With PBE+D3(BJ), we obtain for trigonal In4Te2SeS (space group P3m1) (remark: without LO-TO splitting) a highest Γ-point phonon frequency of 232 cm-1.
Calculations on HoNi4S7 (space group Pmmn) with PBE yield an enthalpy of formation of -0.86 eV per atom.
Calculations on zinc-blende GaP (space group F-43m) (ε_biax = +2% in the (110) plane, all other strains zero) with GLLB-SC yield an electron effective mass of 0.21 m_0. When GaP (F-43m) is measured, the electron mass is 0.25 m_e (n-type, cyclotron mass, B along [100], pulsed-field cyclotron resonance).
Calculations on rhombohedral Cd2SeTe (space group R3m) with PBE+D3(BJ) yield a volume per atom of 31.2 Å³ per atom.
Calculations on trigonal In2GaN3 (space group P-3m1) (+2.25% (10-10) biaxial strain) with LDA yield a lowest optical-branch frequency at the BZ center (negative for an imaginary mode) of -116.4 cm-1.
With PET-OMAD-S (machine-learned potential), we obtain for trigonal Sn2GeSi (space group P3m1) (-0.75% (0001) biaxial strain) a volume per atom of 27.4 Å³ per atom.
With rev-vdW-DF2, we obtain for orthorhombic WMo3S8 (space group Imm2) a hole conductivity effective mass (directional harmonic mean) of 0.756 m_0.
Calculations on monoclinic Ti5SnAs6 (space group C2/m) with r2SCAN yield a volume per atom of 18.5 Å³ per atom.
Calculations on cubic KEuHfWO6 (space group F-43m) (external pressure of 3 GPa) with PBEsol (remark: doubtful) yield a DOS within ~0.2 eV of EF of 0.296 states/eV per atom and a spin polarisation of the electronic states near the Fermi level of 30.26 %.
With SevenNet-l3i5 (machine-learned potential), we obtain for monoclinic GeSiO2S2 (space group C2) (under +1.5% shear between [010] and [100]) an E_strained − E_unstrained of 0.481 meV atom⁻¹ and a shearing stress (τ) of 0.524 GPa.
With PBE, we obtain for FeCoPtNi (space group Pmmm) (+0.8% biaxial strain in the (001) plane) a DOS within ~0.2 eV of EF of 0.718 states/eV per atom, an average Fermi velocity of 3.338 10⁵ m/s, a spin polarisation of the electronic states near the Fermi level of -52.26 %, a maximum local spin moment of 2.916 μB, an E_strained − E_unstrained of 1.528 meV atom⁻¹ and a half-trace of the in-plane stress tensor (compression negative) of 2.461 GPa.
With PBE+U, we obtain for tetragonal Cs6Co2O5 (space group P4_2/mnm) a theoretical E_CBM − E_VBM over the mesh k-points only (may exceed the true Eg, taken as 0 if below 0.1 eV) of 1.62 eV.
With LDA, we obtain for trigonal HfVTaN3 (space group P3m1) a calculated density of 12.60 g/cm^3, a mean nearest-neighbour (NN) spacing of 2.131 Å, a unit-cell edge length a of 3.056 Å, a c-axis lattice parameter of 7.373 Å and an average V-site bond length (6 nearest neighbors) of 2.090 Å.
With AM05+SOC, we obtain for cubic HfO2 (space group Fm-3m) a theoretical minimum direct energy gap of 3.778 eV. Measurements on HfO2 (monoclinic, P21/c) find a smallest direct gap of 5.61 eV (powder, 300 K, diffuse reflectance).
With PBEsol, we obtain for tetragonal KLiSnN2 (space group P-4m2) (+0.5% (100) biaxial strain) a hole conductivity effective mass (directional harmonic mean) of 1.842 m_0, an E_strained − E_unstrained of 0.238 meV atom⁻¹ and a half-trace of the in-plane stress tensor (compression negative) of 0.603 GPa.
Calculations on rhombohedral WRu11 (space group R32) with PET-MAD-S 1.6 (machine-learned potential) yield an enthalpy of formation of -0.01 eV per atom.